crystal	symmetry	theory	volume [Å³ per atom]	measured
vacancy-ordered double perovskite cesium hexabromoplatinate(IV)	-	r2SCAN+rVV10	33.0	-
BaCd2Sn2	No. 139	r²SCAN	29.4	-
sodium metathioantimonite	No. 227	r²SCAN	22.7	NaSbS2 (P-1): volume 23.95 Å³/atom (diffraction)
copper monoiodide	No. 12	vdW-DF-cx	26.6	CuI (F-43m): volume 27.74 Å³/atom (diffraction)
Ni(OH)3·H2O	No. 7	r²SCAN	6.5	-
LiCa2F5	C2/c	GGA-PBE	12.2	-
Fe2GeSe5	No. 5	BEEF-vdW	26.6	-
La4IrBr5	C2/m	r2SCAN+rVV10	33.9	-
CoNi	No. 194	r²SCAN	10.6	-
GaCrWO6	No. 113	r2SCAN+U	10.4	-
chromous iodide	No. 163	r2SCAN+rVV10	31.8	CrI2 (Cmc21): volume 33.43 Å³/atom (diffraction)
ferric fluoride	No. 20	r2SCAN+U	14.6	FeF3 (R-3c): volume 12.98 Å³/atom (diffraction)
LaPtH5	P21	r²SCAN	10.5	-
Cs2LiMnCl6	No. 139	r2SCAN+U+rVV10	25.8	-
CaTiN2	No. 166	r²SCAN	11.5	CaTiN2 (Pmmn): volume 13.41 Å³/atom (293 K, diffraction)
TiRuO4	No. 109	r2SCAN+rVV10	10.5	-
HfNbSe4	No. 160	r2SCAN+rVV10	23.8	-
LiMnAuAl	F-43m	r²SCAN	14.9	-
PdPt2Cl6	P-1	r2SCAN+rVV10	22.7	-
Li8Mn2Pt3RuO16	No. 1	r2SCAN+U	9.9	-
ScNiSi	No. 12	r²SCAN	14.8	ScNiSi (Pnma): volume 14.81 Å³/atom (diffraction)
Cs2CrCl4F2	No. 12	r2SCAN+U+rVV10	27.0	-
Ba3La2Fe3O12	No. 1	r2SCAN+U	14.7	-
LuNi4Sb	No. 216	r²SCAN	14.1	-